Computed values

crystal, symmetry, system, method, result, experiment
Nb2Ti2GeSi, #99, -, r2SCAN meta-GGA, average volume per atom 16.0 Å3/atom, -
Hg7Se6Te, #160, on the lattice of Cd7Se6Te, HSE06 hybrid DFT, calculated band gap Eg 0.00 eV, -
BaLaAu2Zn2, #164, -, r2SCAN meta-GGA, product of resistivity and electron mean free path along the c direction 37.71 10⁻¹⁶ Ω m², -
HfTiSe2Te2, #6, +1.5% biaxial strain in the (100) plane, vdW-DF-C09, average volume per atom 25.5 Å3/atom, -
YNbO4, #13, -, SevenNet-l3i5+D3(BJ) (machine-learned potential), average volume per atom 12.4 Å3/atom, YNbO4 (C2/c): volume 12.22 Å³/atom (diffraction)
ScFBrI, R3m, -, SevenNet-l3i5+D3(BJ) (machine-learned potential), K0 23 GPa, -
ScIrGa2, #63, -, DFT-LDA, calculated band gap Eg 0.00 eV, -
CsRb2TlCl4, #10, -, DFT-LDA, average volume per atom 33.2 Å3/atom, -